First-principles data

crystal & space group & measured & theory & V/N [Å³ per atom] \\
\hline
calcium metagermanate perovskite & Pnma & volume 10.32 Å³/atom (diffraction) & DFT (LDA) & 10.1 \\